Q: What does DFT (r2SCAN) give for Y2Sc3AlN6 in Cm?
A: The unit-cell edge length a is 14.38 Å, the b is 3.246 Å, the unit-cell edge length c is 6.484 Å, the density is 4.774 g/cm^3, the average nearest-neighbor distance is 2.163 Å and the angle β between the conventional lattice vectors a and c is 103.1 degrees.

Task: estimate the LAK result for HfWO5 in Pmn21 (remark: doubtful: it includes the strain energy of another functional's geometry).
Answer: formation enthalpy -2.93 eV/atom

Task: estimate the SCAN result for ordered Cr2Ga0.5Al0.5C in P-6m2.
Answer: mean density of states in a window of roughly ±0.2 eV centred on EF 0.672 states/eV per atom

Task: estimate the DFT (PBEsol) result for Pt4Pd3NiSi8 in Pm (ε_biax = +3% in the (001) plane) (remark: doubtful).
Answer: E_strain 22.11 meV/atom

Measurements on unstrained Li2AgSb (F-43m) find a volume of 17.83 Å³/atom (diffraction).
Task: estimate the DFT-LDA result for Li2AgSb in Cmcm (+2.4% biaxial strain in the (001) plane).
Answer: mean atomic volume 19.7 Å^3/atom

Q: What does HSE06@PBE give for SnSiO4 in P2 (+2% uniaxial strain along [010])?
A: The theoretical lowest direct bandgap is 4.076 eV.

In the lab, AlLaO3 (R-3c) shows a volume of 10.85 Å³/atom (diffraction).
Q: What does DFT (PBE) give for rhombohedral perovskite AlLaO3?
A: The mean atomic volume is 11.2 Å^3/atom.

Task: estimate the DFT (PBE) result for Al4ZrC4 in P-3m1 ([1-100] axis strained uniaxially by +1%).
Answer: mean density of states in a window of roughly ±0.4 eV centred on EF 0.121 states/eV per atom, E_strain 1.049 meV/atom and longitudinal stress in uniaxial tension (+) or compression (−) 2.900 GPa

Q: What does DFT (PBEsol) give for La2NiGeO6 in P4/mmm (remark: doubtful)?
A: The largest local spin magnetic moment μ_spin is 0.464 μ_B.

In the lab, unstrained Cs2LiYCl6 (Fm-3m) shows a band gap of 7.5 eV (estimate from optical spectroscopy).
Q: What does DFT (PBE) give for CLYC (Cs2LiYCl6) ([001] axis strained uniaxially by -1.6%)?
A: The theoretical lowest direct bandgap is 4.929 eV.

Task: estimate the optB88-vdW result for FeCoPtNi in Pmmm (ε_biax = +0.8% in the (010) plane).
Answer: theoretical Eg 0.00 eV

Task: estimate the PBE+D3(BJ) result for CuGaO2 in I4mm (at 8 GPa) (remark: doubtful: the average over energy may be far from the value at the Fermi level itself, and can even change the other way).
Answer: mean density of states in a window of roughly ±0.2 eV centred on EF 0.298 states/eV per atom

Experiment gives LiZnN (F-43m) a band gap of 1.91 eV (at an unstated temperature).
Task: estimate the hybrid DFT (HSE06) result for half-Heusler LiZnN.
Answer: theoretical Eg 1.71 eV

Task: estimate the DFT (r2SCAN) result for Ta3WC4 in C2/m (C2/m ordered phase, 46% dissimilar pairs) (remark: doubtful: it includes the strain energy of another functional's geometry).
Answer: energy per atom referenced to the C2/c atomic arrangement -4.745 meV/atom

In the lab, unstrained In0.5Ga0.5P (alloy, F-43m) shows a highest zone-centre phonon of 372 cm⁻¹ (infrared transmission).
Q: What does DFT (r2SCAN) give for ordered In0.5Ga0.5P in P3m1 (ε_biax = -1.5% in the (0001) plane) (remark: without LO-TO splitting)?
A: The ω_max(Γ) is 378 cm^-1.

Q: What does LAK give for ceria (CeO2) in Fm-3m (+1.5% biaxial strain in the (111) plane)?
A: The E_strain is 3.343 meV/atom and the mean in-plane stress (negative in compression) is 2.858 GPa.

Task: estimate the PET-OMat-S (machine-learned potential) result for AlCu in P4/mmm ([110] axis strained uniaxially by -0.75%) (remark: without LO-TO splitting).
Answer: ω_max(Γ) 258 cm^-1

Task: estimate the DFT (PBE) result for NbZrTaS6 in P3m1.
Answer: theoretical Eg 0.00 eV

Task: estimate the PET-OMAD-S (machine-learned potential) result for Pb2SeTe in P4/mmm (+1.5% uniaxial strain along [110]).
Answer: lowest Γ-point phonon frequency excluding acoustic modes (imaginary reported as negative) -46.07 cm^-1

Q: What does DFT (PBE) give for a 2D slab of GeBrI (isotropic in-plane strain of +1%)?
A: The E_strain is 0.979 meV/atom and the mean in-plane stress (σxx + σyy)/2 (negative in compression) is 0.295 N/m.

Task: estimate the GFN1-xTB (tight binding) result for ordered Si0.5Sn0.5 in Pmma ([010] axis strained uniaxially by -3%) (remark: without LO-TO splitting).
Answer: ω_max(Γ) 459 cm^-1

Q: What does DFT-LDA give for KScZr2O6 in Amm2?
A: The theoretical lowest direct bandgap is 3.631 eV.

Q: What does DFT (PBEsol) give for ordered Sn0.2Si0.8C in R3m (ε_biax = +3.6% in the (11-20) plane)?
A: The average electron effective mass is 0.37 m_e.

Q: What does DFT (PBEsol) give for TiMo2ReS8 in P3m1 (remark: doubtful: it includes the strain energy of another functional's geometry)?
A: The formation enthalpy is -0.91 eV/atom.

Task: estimate the PET-OMat-S (machine-learned potential) result for Pt4Ni2Ge2Si in Amm2 (ε_biax = -3% in the (001) plane).
Answer: mean atomic volume 14.1 Å^3/atom

Q: What does DFT (r2SCAN) give for Ag12Sn3Sb in Pmm2?
A: The longest Ag–X distance (X = first-shell neighbor) is 3.124 Å.

Task: estimate the PBE+D3(BJ) result for ordered Sn0.5Si0.5Se2 in P2.
Answer: theoretical Eg 0.95 eV

Task: estimate the DFT-LDA result for Ga2NP in P-6m2 (remark: doubtful: it relaxed to a cell whose proportions differ from the given one's by over 8%).
Answer: mean atomic volume 16.0 Å^3/atom

Q: What does hybrid DFT (HSE06) give for antiperovskite Ca3PbO in Pm-3m?
A: The theoretical lowest direct bandgap is 0.390 eV.

Task: estimate the DFT (PBEsol) result for MgAuBi in P4/nmm.
Answer: density 10.15 g/cm^3, average nearest-neighbor distance 2.850 Å, unit-cell edge length a 4.707 Å, unit-cell edge length c 6.354 Å and mean distance d_avg of the 12 nearest atoms from the Au site 3.039 Å

Task: estimate the DFT (PBE) result for ScY2AlO6 in R3.
Answer: theoretical Eg 4.58 eV

Task: estimate the HSE06@PBE result for ordered Ge0.625Si0.375 in P3m1.
Answer: theoretical lowest direct bandgap 0.948 eV